Simulation summary

crystal  symmetry  system  theory  remark  result  measured
ordered InTe0.5Se0.5  P-6m2  +3% biaxial strain in the (0001) plane  DFT (r2SCAN)  -  theoretical band gap 0.00 eV  -
PbFe2SrO6  P4/mmm  -  DFT (r2SCAN)  -  density of states within about 0.2 eV of the Fermi level 0.177 states/eV per atom; spin polarisation near the Fermi level -9.45 %; largest spin moment on one atom 3.148 μB  -
Cu3AsS4  Pmn21  -1.6% biaxial strain in the (001) plane  PET-MAD-S 1.6 (machine-learned potential)  -  volume 17.7 Å³ per atom  unstrained Cu3AsS4 (Pmn21): volume = 18.27 Å³/atom (diffraction)
Ga3AlSb4  Cc  -  DFT (PBEsol)  -  density 5.237 g/cm³; mean distance to the nearest neighbour 2.645 Å; lattice constant a 8.628 Å; lattice constant b 14.95 Å; lattice constant c 8.317 Å; β of the conventional cell 121.2 °  -
AlCuCo2  P4/mmm  -  WC  -  density of states within about 0.2 eV of the Fermi level 1.257 states/eV per atom; spin polarisation near the Fermi level -72.79 %; largest spin moment on one atom 0.661 μB  -
C  Fd-3m  -  LDA (VWN)  doubtful: it includes the strain energy of another functional's geometry  energy relative to the P63/mmc structure -8.73 meV/atom  -
ZnPbSeTe  R3m  -  DFT (r2SCAN)  without LO-TO splitting  highest zone-center phonon 183 cm⁻¹  -
PdPt3GeSi3  Pm  +1.5% biaxial strain in the (100) plane  DFT (PBEsol)  -  density of states within about 0.2 eV of the Fermi level 0.266 states/eV per atom; energy relative to the unstrained cell 5.497 meV/atom; mean in-plane stress, positive in tension 3.874 GPa  -
Tm2Co12P7  P-6  -  DFT (PBE)  -  lattice constant a 8.980 Å; lattice constant c 3.564 Å  -
MoPN3  Amm2  -  TPSS  doubtful  density of states within about 0.2 eV of the Fermi level 0.150 states/eV per atom  -
MnY2AsO7  Imma  -  DFT (r2SCAN)  -  magnetic moment 0.36 μB per atom  -
HgPbTe2  R-3m  -  WC  -  density of states within about 0.2 eV of the Fermi level 0.361 states/eV per atom; mean Fermi velocity 6.354 10⁵ m/s  -